Computed values

Li2Ca2SbBi (space group P-6m2) was studied in rVV10, where its computed band gap equals 0.3 eV.

When WZnO4 (P2/c) is measured, the formation enthalpy is -1231 kJ/mol, or -2.126 eV/atom (298 K, Kubaschewski's thermochemical tables). Within rVV10, WZnO4 (space group C2/c) is found to have an energy of formation of -2.1 eV per atom.

PdPtZr2Ge2 (space group P-6m2) was studied in HISS+SOC, where its density of states within about 0.2 eV of the Fermi level equals 0.511 states/eV per atom.

Within r2SCAN+D4, CaRbSbI6 (space group P312) is found to have a computed band gap of 2.8 eV.

Zn4MgS5 (space group I-4) was studied in PBEsol (remark: without LO-TO splitting), where its top optical phonon equals 359 cm⁻¹.

Within TM, Li2Ni3Ba (space group P6/mmm) is found to have an energy of formation of 0.2 eV per atom.

Within OFR2, SnGe4 (space group R3m) (remark: doubtful: it includes the strain energy of another functional's geometry) is found to have an energy of formation of 0.0 eV per atom.

Within GAM, CdHg2ZnTe4 (space group P-4m2) (+2% biaxial strain in the (110) plane, other dimensions held) is found to have an energy relative to the unstrained cell of 4.447 meV/atom and a mean in-plane stress, positive in tension of 1.132 GPa.

WZrO4 (space group Cmmm) was studied in RPA@r2SCAN, where its energy of formation equals -2.6 eV per atom.

Within PET-OMAD-S (machine-learned potential), GaCuMg2S4 (space group I-42m) is found to have an elastic constant C44 of 30.03 GPa, a Poisson's ratio (Hill average) of 0.341, a longitudinal speed of sound in a polycrystal of 5.615 km/s, a transverse speed of sound in a polycrystal of 2.755 km/s and an elastic Debye temperature of 337.7 K.

Ga5PdSc (space group P4/mmm) was studied in HISS, where its lowest optical phonon at the zone centre (negative if imaginary) equals 93.62 cm⁻¹.

Within PBEsol, NiAs-type NbS (space group P6_3/mmc) (uniaxial [1-100] strain of +2%, laterally clamped) (remark: without LO-TO splitting) is found to have a top optical phonon of 385 cm⁻¹.

Within r2SCAN+SOC, Pd4AuSn (space group C2/m) (+1.5% uniaxial strain along [001]) is found to have a volume of 16 Å³ per atom.

Within PBEsol, Al2WHf3 (space group P-3m1) is found to have a bulk modulus of 147 GPa.

Within PET-OMat-S (machine-learned potential), CrYF6 (space group R-3) is found to have a lowest optical phonon at the zone centre (negative if imaginary) of 22.54 cm⁻¹.

Within r2SCAN+SOC, Ru2HfB2 (space group I4/mmm) (P = 8 GPa) is found to have a density of states within about 0.2 eV of the Fermi level of 0.563 states/eV per atom.